DFT results

Zr2IrPtGaAl (space group Amm2) by PET-OMAD-S (machine-learned potential) => volume 16.7 Å³ per atom
Ti2Rh3, (001) film, about 8 Å thick, with Co for the outermost Rh by WC => density of states within about 0.2 eV of the Fermi level 0.771 states/eV per atom, spin polarisation near the Fermi level 43.10 %, largest spin moment on one atom 0.549 μB
Na2LaYSe4 (space group P2/m), Br_Se defect (next to 1 La, 3 Na and 2 Y), substituted fraction x = 1/16 by HSE06 => computed widest gap near the Fermi level 2.725 eV, computed gap between filled and empty levels 0.000 eV
Zr4S7Se, P_S defect (site 3 of 3) in a sheet, substituted fraction x = 1/21 by r²SCAN => lattice constant a 7.395 Å, height between the outermost atoms 3.146 Å, mean distance from the doped site to its 3 nearest neighbours 2.553 Å, change in area per atom -0.502 %
ScBr2I (space group C2/m), sheet, 1 layer by HISS => electron affinity 3.53 eV
ScTi2Co3 (space group P4/mmm), Co_Ti^0 defect, 24 atoms/cell by r2SCAN+rVV10 => density of states within about 0.4 eV of the Fermi level 0.508 states/eV per atom, spin polarisation near the Fermi level 33.00 %, net spin moment of the cell 11.03 μB, largest spin moment on one atom 2.098 μB
Ti5In2Sn (space group I4/mmm) by HSE06 => density of states within about 0.4 eV of the Fermi level 0.665 states/eV per atom
NiAs-type IrSb, (11-20)-oriented surface, thickness t = 8.0 Å by r2SCAN+SOC => computed band gap 0.00 eV
PtPd3Au2 (space group P4/mmm), (101) surface, 13.6 Å film by r²SCAN => surface energy 1.55 J/m²
ScRh2Pt (space group P4/mmm) by r²SCAN => density of states within about 0.4 eV of the Fermi level 0.801 states/eV per atom
Ga2S2Te (space group I41md), Pd_Ga defect, substituted fraction x = 1/12 by rSCAN => net spin moment of the cell 1 μB, largest spin moment on one atom 0.363 μB
BaH5O3Br (space group P4/nmm), F_O defect (1-fold site), substituted fraction x = 1/12 by HSE06+D3(BJ) (remark: doubtful: it includes the strain energy of another functional's geometry) => substitution energy 1.93 eV
V3WAl2C2 (space group P3m1), neutral W vacancy, 32-atom cell by r²SCAN => density of states within about 0.4 eV of the Fermi level 0.500 states/eV per atom
Heusler ZrNi2In (space group Fm-3m), (110) surface, 6.6 Å film by r²SCAN => density of states within about 0.2 eV of the Fermi level 0.562 states/eV per atom
InGa5N4As2 (space group Cm), v_N^0 defect (site 2 of 4), 36 atoms/cell by r²SCAN => density of states within about 0.4 eV of the Fermi level 0.113 states/eV per atom
anti-bixbyite Mg3N2, Sr_Mg defect, substituted fraction x = 1/24 by M08-SO => computed widest gap near the Fermi level 5.013 eV, computed gap between filled and empty levels 5.013 eV [measured: undoped Mg3N2 (Ia-3): band gap 2.8 eV]